Computed values

Within SevenNet-l3i5 (machine-learned potential), SnSi<sub>7</sub>C<sub>8</sub> (P3m1, No. 156) (uniaxial [11-20] strain of +1.5%) is found to have a volume per atom of 11 Å³ per atom.
Within r2SCAN, GeS2Zn (P4mm, No. 99) (lattice parameters set to ZnSnS2 values) (remark: doubtful) is found to have a mean density of states in a window of roughly ±0.2 eV centred on E<sub>F</sub> of 0.087 states/eV per atom.
Within PBE+D3, ZnHgTe<sub>2</sub> (P3m1, No. 156) (constrained to the CdZnTe<sub>2</sub> lattice) (remark: doubtful: the gap is so narrow that the bands may be crossed or inverted) is found to have a calculated band gap of 0.1 eV.
Within PBE, a 2D sheet of ZrHfS<sub>4</sub> (ε<sub>biax</sub> = +1.5% in plane) (remark: doubtful) is found to have a CBM effective mass of 0.55 m_0.
Within PBEsol, CoIr<sub>7</sub>Ti<sub>4</sub> (C2/m, No. 12) (constrained to the Sc<sub>4</sub>Ir<sub>7</sub>Co lattice) is found to have an average nearest-neighbor distance of 2.631 angstrom and a mean Ti-site bond distance (CN = 16) of 3.044 angstrom.
Cd<sub>2</sub>MgPAs (P3m1, No. 156) was studied in PBE0@PBE (remark: doubtful: the step to a band edge, which was taken from another method's bands, may not hold here), where its calculated band gap equals 1.3 eV.
A 2D sheet of Bi<sub>2</sub>Te<sub>3</sub> was studied in HSE06+D4, where its calculated direct band gap equals 1.804 eV.
InN (F-43m) was studied in PET-OMAD-S (machine-learned potential), where its volume per atom equals 16 Å³ per atom. Measurements on InN (P63mc) find a volume of 15.39 Å³/atom (diffraction).
Within EAM (force field), CuPd<sub>3</sub> (I4/mmm, No. 139) is found to have a frequency of the lowest Γ-point optical mode (negative values denote imaginary frequencies) of 137.4 cm^-1.
Within r2SCAN, In<sub>2</sub>ZnS<sub>4</sub> (I-4, No. 82) (constrained to the ZnGa<sub>2</sub>S<sub>4</sub> lattice) is found to have a calculated band gap of 2.2 eV. When unstrained In2ZnS4 (phase not stated) is measured, the band gap is 2.59 eV.
Within LDA, Ge<sub>4</sub>C (C2/m, No. 12) is found to have a ΔH<sub>f</sub> of 0.4 eV per atom.
TiHfPb<sub>2</sub>O<sub>6</sub> (I4mm, No. 107) was studied in PBE, where its calculated direct band gap equals 2.665 eV.
A 2D sheet of GaInS<sub>2</sub> (constrained to the InGaSe<sub>2</sub> lattice) was studied in r2SCAN, where its CBM effective mass equals 0.22 m_0.
BiHg<sub>2</sub>I (R3m, No. 160) was studied in PW91 (remark: doubtful: it includes the strain energy of another functional's geometry), where its ΔH<sub>f</sub> equals -0.1 eV per atom.
Within PBE, Zr<sub>2</sub>HfBa<sub>3</sub>O<sub>9</sub> (Cmmm, No. 65) (under biaxial strain of +0.5% in the (001) plane) is found to have a lattice parameter a of 6.004 angstrom, a b lattice parameter of 18.01 angstrom, a unit-cell edge length c of 4.213 angstrom, a mass density of 6.683 g/cc, an average nearest-neighbor distance of 2.286 angstrom and a shortest O nearest-neighbour distance of 2.106 angstrom.
Within WC, ReMo<sub>3</sub>S<sub>8</sub> (P-6m2, No. 187) (remark: doubtful) is found to have a largest local spin magnetic moment μ<sub>spin</sub> of 0.000 μB.
hcp Mg (P6<sub>3</sub>/mmc, No. 194) (under biaxial strain of -2% in the (0001) plane) was studied in PBE, where its frequency of the lowest Γ-point optical mode (negative values denote imaginary frequencies) equals 149.1 cm^-1.
WSSe (P-6m2) was studied in PBE+D3(BJ), where its calculated band gap equals 0.6 eV. Measurements on WSSe (P3m1) find an optical gap of 1.9 eV (film, 1 layer, 0 K, photoluminescence).
Co<sub>4</sub>N (Pm-3m, No. 221) was studied in r2SCAN, where its bulk modulus B equals 231 GPa.
Within PBE, VSSe (P-6m2, No. 187) (under biaxial strain of -1% in the (0001) plane) is found to have a mean density of states in a window of roughly ±0.2 eV centred on E<sub>F</sub> of 0.602 states/eV per atom, a spin polarization P close to the Fermi level of -17.78 % and a largest local spin magnetic moment μ<sub>spin</sub> of 0.568 μB.
Within rev-vdW-DF2, AlScN<sub>2</sub> (R-3m, No. 166) (ordered R-3m structure with 38% unlike-atom pairs) (remark: doubtful: it includes the strain energy of another functional's geometry) is found to have a ΔH<sub>f</sub> of -1.8 eV per atom.
CoAg (R-3m, No. 166) was studied in PBE, where its volume per atom equals 15 Å³ per atom.
Within PET-MAD-S 1.6 (machine-learned potential), Sn<sub>2</sub>Nb<sub>2</sub>S<sub>6</sub>TeSe (P3m1, No. 156) (remark: doubtful: it includes the strain energy of another functional's geometry) is found to have a ΔH<sub>f</sub> of -0.7 eV per atom.
Within PET-OMAD-S (machine-learned potential), TiCoCuO<sub>4</sub> (Imma, No. 74) is found to have a frequency of the lowest Γ-point optical mode (negative values denote imaginary frequencies) of -57.43 cm^-1.
NiNa<sub>2</sub>Se<sub>2</sub>O<sub>6</sub> (R-3m, No. 166) was studied in r2SCAN, where its magnetic moment equals 0.0 μB/atom.
Within PBE, Ir2PtNiSi4 (Pm) is found to have a mean density of states in a window of roughly ±0.2 eV centred on E<sub>F</sub> of 0.185 states/eV per atom.
WReSTe3 (P3m1) was studied in LDA (remark: doubtful: it includes the strain energy of another functional's geometry), where its ΔH<sub>f</sub> equals -0.1 eV per atom.
SnMgC<sub>2</sub>N<sub>4</sub> (C2/m, No. 12) was studied in PET-OMAD-S (machine-learned potential), where its frequency of the lowest Γ-point optical mode (negative values denote imaginary frequencies) equals 74.76 cm^-1.
A 2D sheet of MoTe<sub>2</sub> was studied in r2SCAN, where its ionization potential (IP) equals 5.1 eV.
Within PBEsol, 8H-ZnS (under biaxial strain of -3% in the (0001) plane) is found to have a lattice strain Δd/d<sub>0</sub> of the (0001) planes of 2.002 %.
Ge<sub>3</sub>Si<sub>3</sub>N<sub>8</sub> (P-6, No. 174) (uniaxial [0001] strain of +1%) was studied in LDA, where its calculated band gap equals 2.8 eV.
RuCo (Pm) was studied in SevenNet-l3i5 (machine-learned potential), where its bulk modulus B equals 220 GPa.